DFT (r2SCAN) predicts that Mn₄AlN₅ [#166] has a K0 of 209 GPa. In the lab, BiNbO4 (phase not stated) shows a density of 7.297 g/cm³ (from XRD lattice parameters). DFT (r2SCAN) predicts that bismuth orthoniobate (BiNbO₄) [#15] has a mass per unit volume of 7.69 g/cm3, an energy relative to the most stable decomposition products of 18 meV atom⁻¹ and a cohesion energy of 5.63 eV/atom. HSE06 (on a learned potential's structures, which DFT didn't relax again where its forces were small, with any size correction from that potential's own relaxations, and in HSE06's lattice) predicts that Rb4(SO4)Te [Pmc21] (ion: Cu, by: interstitial, directions: 1) has an Em (Cu_i, lowest-barrier path, HSE06) of 1.11 eV. r2SCANh gives Mg₁₆ReSb₇N₂₄ [#6] (no spin) a theoretical energy gap of 0.93 eV. r2SCAN+D4 predicts that Ta₄SbSe₂ [#139] has an enthalpy of formation of -0.20 eV/atom. DFT (r2SCAN) predicts that Lu₃Cu₃Sb₄ [#220] has an enthalpy of formation of -0.71 eV/atom. r2SCAN+U predicts that double perovskite La₂MgSnO₆ has an enthalpy of formation of -3.16 eV/atom. DFT (r2SCAN) predicts that La₂AlN₃ (1 0 -1) [#15] has a specific surface energy of 1.23 J/m². DFT (r2SCAN) predicts that La₂Pd₃Ge₅ [#72] has a total magnetic moment per atom of 0.00 μ_B/atom. r2SCAN with independent particles and HSE06's gap, at 589 nm predicts that Ca₉CdO₁₀ [#65] (gap: HSE06, wavelength: 589, thickness: 500) has a refractive index n at 589 nm (below the direct band gap) of 1.90 and a birefringence at 589 nm (if below the direct band gap) of 0.003. r2SCAN, against HSE06's band edges predicts that the Hᵢ defect in germanium-III has a donor ionization energy ΔED from the conduction band edge of 0.06 eV, a deepest defect level measured from the nearest band edge of 0.06 eV, an EA − EV of 0.87 eV and a formation energy of H_i⁺ at the VBM of 0.99 eV. DFT (r2SCAN) predicts that Sr2ThIr8PbGe6Si2 [P4mm] has a theoretical energy gap of 0.00 eV. r2SCAN+U gives TiV2O6 [P42/mnm] an enthalpy of formation of -2.73 eV/atom. Measurements on Bi2OS2 (P4/nmm) find an optical gap of 0.99 eV (from a Tauc plot that assumes a direct transition, at an unstated temperature, by diffuse reflectance, on a powder). hybrid DFT (HSE06) predicts that Bi₂OS₂ [#63] has a theoretical energy gap of 1.24 eV. r2SCAN+rVV10 gives the (010) surface of Ag2SnTe2Se [Cmc21] (remark: perhaps lowered by a distortion) a specific surface energy of 0.31 J/m². DFT (r2SCAN) gives V2Fe3Co4Pd9 [P4/mmm] a theoretical energy gap of 0.00 eV. r2SCAN+rVV10 gives Sn₇Ge₂₄TcTe₃₂ [#160] (remark: the magnetic order is undecided) a maximum local magnetic moment of 0.79 μ_B, a μ_0M_s of 0.01 T and an energy of the lowest non-ferromagnetic order relative to the ferromagnetic state of 1 meV per magnetic atom. r2SCAN0 gives Ba₂Y₂Si₂O₉ [#14] a V/N of 15.2 Å³/atom. r2SCAN+rVV10 gives RhIrSnTe [Pmn21] a K0 of 152 GPa. r2SCAN+D4 gives B2TeO6 [P21/c] a V/N of 10.7 Å³/atom. DFT (r2SCAN) gives PrNi4B [P6/mmm] a particle elongation (Gibbs–Wulff construction) of 1, a Wulff shape flatness of 1.06, a Wulff area fraction of the main facet family of 34 %, a mean surface energy of the equilibrium morphology of 1.88 J/m², a nanoparticle formation energy (size 5 nm) of -0.185 eV/atom and a Wulff shape sphericity Ψ of 0.97. DFT (r2SCAN) predicts that Na₇CuMo₄O₁₆ (0 0 1) [#10] has an IP of 4.28 eV. a hydrogen-like model (on r2SCAN's band mass) predicts that the Ca_Y defect in Y₃ZnPO₃F₂ [#166] (remark: a hydrogen-like estimate) has an EA − EV of 0.04 eV and a deepest defect level measured from the nearest band edge of 0.04 eV. hybrid DFT (HSE06) predicts that YGa₆Sb₃Se₆ [#186] has a theoretical energy gap of 1.61 eV. DFT (PBEsol) predicts that LaFe₂P₂ [#139] has a V/N of 15.3 Å³/atom. DFT (r2SCAN) gives BaGeO3 [P21/c] a K0 of 60 GPa. DFT (r2SCAN) predicts that KNaLa2V2O8 [P21/m] has a shear modulus of elasticity of 48 GPa and a Young's modulus (Y) of 124 GPa. DFT (r2SCAN) predicts that Sc₃Mo₈N₁₆ [#194] has a total magnetic moment per atom of 0.00 μ_B/atom. r2SCAN+rVV10 predicts that TiBrCl [#160] (remark: the magnetic order is undecided) has a maximum local magnetic moment of 1.44 μ_B and a μ_0M_s of 0.00 T. DFT (r2SCAN) predicts that the Heᵢ defect in Y₅Ni₁₀Al₂ [#44] has a net spin moment change of the simulation cell after inserting one helium atom of 0.00 μ_B. r2SCAN+rVV10 gives a neutral Te vacancy in Sr4GeTe2 [Cc] (Te-rich) an E_f of 4.48 eV. r2SCAN+rVV10 predicts that LaCo₂B₂C [#139] has an enthalpy of formation of -0.30 eV/atom.